RuCaSr$_{2}$O$_{6}$ in I4/m, no. 87, -0.8% biaxial strain parallel to (001)
functional: DFT (r2SCAN)
ε$_{zz}$ (z normal to the (001) plane): 0.556 %

TaZrSTe$_{3}$ in P3m1, no. 156, +1.5% biaxial strain parallel to (0001)
functional: r2SCAN+D3(BJ)
lattice parameter a: 3.789 Å
lattice constant c: 13.11 Å
ρ: 7.000 g/cm3
avg. NN distance r$_{NN}$: 2.750 Å
shortest Te–neighbor distance in the first coordination shell: 2.832 Å
longest center-to-vertex distance in the Te coordination polyhedron: 2.872 Å

HfKS$_{2}$ in R$\bar{3}$m, no. 166
functional: DFT (LDA)
volume: 20.5 Å3/atom

pyrite-type IrO$_{2}$, P = 20 GPa
functional: PET-OMat-S (machine-learned potential)
volume: 9.4 Å3/atom
expt.: IrO2 (P42/mnm) at ambient pressure: volume 10.68 Å³/atom (diffraction)

Xe in P6$_{3}$/mmc, no. 194, P = 2 GPa
functional: PET-OMAD-S+D3(BJ) (machine-learned potential)
volume: 42.4 Å3/atom

TiSrH$_{4}$ in R$\bar{3}$m, no. 166
functional: vdW-DF3-opt2
density of electronic states g(E) within roughly 0.2 eV on either side of the Fermi level: 0.363 states/eV per atom

Sr2AuSb in Fm-3m
functional: DFT (PBEsol)
bulk modulus B$_{0}$: 43 GPa

ordered PbZr$_{0.5}$Ti$_{0.5}$O$_{3}$ in P4/mmm, no. 123
functional: DFT (r2SCAN)
volume: 13.4 Å3/atom

Ti$_{4}$C$_{3}$O in Cmmm, no. 65
functional: DFT (r2SCAN)
lattice parameter a: 6.123 Å
unit-cell parameter b: 8.618 Å
lattice constant c: 3.038 Å
ρ: 5.045 g/cm3
avg. NN distance r$_{NN}$: 2.133 Å

VNbRb$_{2}$S$_{4}$ in P$\bar{6}$m2, no. 187
functional: DFT (PBEsol)
volume: 19.7 Å3/atom

Fe$_{2}$CrCSn in P4/mmm, no. 123, +2% biaxial strain parallel to (001)
functional: MACE-MPA-0 (machine-learned potential)
elastic strain energy: 10.63 meV per atom
⟨σ$_{∥}$⟩ (tension positive): 6.748 GPa

Al$_{2}$CuPt$_{2}$MnTi$_{2}$ in P$\bar{4}$m2, no. 115
functional: DFT (r2SCAN)
elastic stiffness coefficient c$_{33}$: 258.4 GPa
elastic stiffness coefficient c$_{44}$: 114.5 GPa
VRH Poisson's ratio: 0.306
polycrystalline P-wave velocity: 5.604 km s⁻¹
transverse sound velocity v$_{t}$ of the polycrystalline aggregate: 2.960 km s⁻¹
elastic Debye temperature θ$_{D}$: 409.2 K

TaW3Se8 in Imm2, +1.5% uniaxial strain along [100]
functional: r2SCAN+D3(BJ)
longest center-to-vertex distance in the W coordination polyhedron: 2.551 Å
average transverse strain: -0.260 %

theta-Ni$_{2}$Si
functional: revTPSS
density of electronic states g(E) within roughly 0.2 eV on either side of the Fermi level: 0.569 states/eV per atom

Ir$_{2}$MgSe$_{6}$ in Cmmm, no. 65
functional: DFT (r2SCAN)
formation energy per atom: -0.27 eV/atom

rhombohedral BiAlO3 in R3c
functional: DD-r2SCANH
calculated band-gap energy: 4.59 eV

Al$_{2}$Rh$_{4}$FeCd in P4/mmm, no. 123
functional: DFT (r2SCAN)
transverse sound velocity v$_{t}$ of the polycrystalline aggregate: 3.192 km s⁻¹
elastic Debye temperature θ$_{D}$: 439.8 K

TaCl$_{3}$Br in C2/m, no. 12
functional: TASK
electron band mass: 2.47 m₀

PbS in Cmcm, no. 63
functional: vdW-DF-C09
electron band mass: 0.23 m₀
expt.: PbS (Fm-3m): electron mass 0.1 m_e

GaAuS$_{2}$ in P4$_{2}$/m, no. 84, lattice parameters set to AuAlS$_{2}$ values
functional: DFT (r2SCAN)
elastic stiffness coefficient c$_{33}$: 70.36 GPa
elastic stiffness coefficient c$_{44}$: 6.88 GPa
VRH Poisson's ratio: 0.279
polycrystalline P-wave velocity: 2.221 km s⁻¹
transverse sound velocity v$_{t}$ of the polycrystalline aggregate: 1.229 km s⁻¹
elastic Debye temperature θ$_{D}$: 136.3 K

ZnSb$_{2}$Te in R3m, no. 160
functional: PET-OMAD-S+D3(BJ) (machine-learned potential)
minimum optical phonon frequency ω$_{min}$ at the Γ point (imaginary modes negative): 47.94 cm⁻¹

C$_{4}$Te$_{6}$ in P2$_{1}$/c, no. 14
functional: HSE06+D3(BJ)
remark: doubtful
hole effective mass (harmonic mean over directions): 1.146 m₀

B20 RuGe
functional: DFT (PBEsol)
volume: 14.1 Å3/atom

SrPb2Br6 in R-3m
functional: r2SCAN+rVV10
volume: 35.5 Å3/atom